Computed values

| crystal | symmetry | case | theory | remark | result | measured |
|---|---|---|---|---|---|---|
| Ag₄In₂ScTi₅ | I4/mmm, tetragonal | - | HISS | - | calculated energy gap 0.00 eV | - |
| CMoNTa | P-3m1, trigonal | - | LDA | - | formation energy per atom -0.80 eV atom⁻¹ | - |
| 2H-elemental silicon | - | - | TASK | - | calculated energy gap 0.85 eV | band gap = 1.2 eV (4-layer polytype, optical transmission) |
| CInZr₂ | R3m, rhombohedral | - | PET-OMAD-S (machine-learned potential) | - | elastic modulus C44 61.62 GPa; Poisson's ratio (Hill) 0.236; isotropic aggregate VP 5.331 km/s; transverse sound velocity vt of the polycrystalline aggregate 3.132 km/s; Debye temperature (elastic) 395.2 K | - |
| Ga2Se2Te | I41md | - | BLYP | - | calculated minimum direct band gap 1.263 eV | - |
| TaNiSi | F-43m | at 15 GPa | PBEsol | - | electrical resistivity at 300 K 56.3 μΩ·cm | - |
| HgSSe₄Zn₄ | R3m, rhombohedral | ε_biax = +1% in the (10-10) plane | Stillinger-Weber (force field) | - | mean atomic volume 23.4 Å³ per atom | - |
| AlCNSi | P3m1, trigonal | - | PET-OMat-S (machine-learned potential) | - | lattice thermal conductivity at 300 K, averaged over x, y and z 246.3 W/(m·K); κL (⊥ c, 300 K) 267.7 W/(m·K); lattice thermal conductivity in the c direction at 300 K 203.5 W/(m·K); Tr(κL)/3 at 300 K with zero isotopic mass variance 253.3 W/(m·K) | - |
| Cl₆Cs₂GaLi | Fm-3m, cubic | at a pressure of 1 GPa | r2SCAN | - | mean atomic volume 25.2 Å³ per atom | - |
| CdMgS₆Zn₄ | P3m1, trigonal | - | DD-r2SCANH | - | calculated energy gap 3.51 eV | - |
| NbPt | Pmma, orthorhombic | +1.6% uniaxial deformation along [001] | r2SCAN | without LO-TO splitting | highest optical phonon frequency at Γ 205 cm⁻¹ | - |
| BiCu₂LaO₂Se₂ | P4mm, tetragonal | - | MS-B86bl | - | calculated minimum direct band gap 0.267 eV | - |
| CdNSe₃ | R-3, rhombohedral | - | LDA | - | calculated energy gap 0.00 eV | - |
| Ba₂H₂Se | P-3m1, trigonal | - | LDA | - | lowest zone-centre optic mode frequency (negative when imaginary) 74.08 cm⁻¹ | - |
| Al₂Fe₇ | P-3m1, trigonal | ε_biax = +1.2% in the (0001) plane | PBEsol | - | mean atomic volume 11.6 Å³ per atom | - |
| BTi₂ | R3m, rhombohedral | - | rev-vdW-DF2 | - | calculated energy gap 0.00 eV | - |
| TiSi4C5 | Imm2 | - | PET-OMat-S (machine-learned potential) | - | lowest zone-centre optic mode frequency (negative when imaginary) 170.3 cm⁻¹; lattice thermal conductivity at 300 K, averaged over x, y and z 103.4 W/(m·K); Tr(κL)/3 at 300 K with zero isotopic mass variance 113.4 W/(m·K) | - |
| MgTiRuIr | F-43m | -1% biaxial strain in the (111) plane | PET-MAD-S 1.6 (machine-learned potential) | - | lowest zone-centre optic mode frequency (negative when imaginary) 173.5 cm⁻¹ | - |
| Mg₂Pt₃W | P4/mmm, tetragonal | - | PBEsol | - | N(E) within ~0.2 eV of EF 0.372 states/eV per atom; G_Hill 96.65 GPa; E_VRH 245.4 GPa; elastic modulus C11 370.5 GPa; elastic modulus C12 61.06 GPa; elastic modulus C13 120.9 GPa | - |
| BaF₆V₂ | P-31m, trigonal | - | PBEsol | not the ground state; without LO-TO splitting | highest optical phonon frequency at Γ 426 cm⁻¹ | - |
| Mo₂P₄TaTi | Pmm2, orthorhombic | - | r2SCAN+SOC | - | N(E) within ~0.2 eV of EF 0.332 states/eV per atom | - |
| NaLiMgCl4 | P2/m | - | r2SCAN | - | total (electronic + ionic) dielectric constant 6.2 | - |
| GeS₁₂Si₅ | C2, monoclinic | - | r2SCAN | - | calculated energy gap 3.07 eV | - |
| GaIn₂P₃ | I-4m2, tetragonal | at a pressure of 2 GPa | HSE06 | - | calculated minimum direct band gap 1.788 eV | - |
| Bi₃GaSe₆ | R3m, rhombohedral | - | rVV10 | - | formation energy per atom -0.36 eV atom⁻¹ | - |
| LaNi₂Si₂ | I4/mmm, tetragonal | - | r2SCAN | - | mean atomic volume 16.3 Å³ per atom | - |
| Pb4ZnS2Te3 | R3m | - | PBEsol | - | mean atomic volume 36.1 Å³ per atom | - |
| Si₅Sn | I-4m2, tetragonal | +1.2% uniaxial deformation along [110] | r2SCAN | - | lowest zone-centre optic mode frequency (negative when imaginary) 92.60 cm⁻¹; lattice thermal conductivity at 300 K, averaged over x, y and z 48.23 W/(m·K); κL (⊥ c, 300 K) 56.88 W/(m·K); Tr(κL)/3 at 300 K with zero isotopic mass variance 52.80 W/(m·K) | - |
| BCa₃O₃P | P6₃/mmc, hexagonal | - | r2SCAN | - | mean atomic volume 16.4 Å³ per atom | - |
| GaIn₃SSe₃ | Cm, monoclinic | +0.5% uniaxial deformation along [001] | HSE06+D3(BJ) | - | calculated energy gap 1.31 eV | - |
| Cu₄LaY | F-43m, cubic | same cell size and shape as LaYRu₄ | PBEsol | - | calculated energy gap 0.00 eV | - |
| In3Ga2AlSb6 | P-4m2 | - | PET-OMat-S (machine-learned potential) | - | elastic modulus C44 28.68 GPa; Poisson's ratio (Hill) 0.273; empirical-model Hv 3.240 GPa; isotropic aggregate VP 3.645 km/s; transverse sound velocity vt of the polycrystalline aggregate 2.037 km/s; Debye temperature (elastic) 210.0 K | - |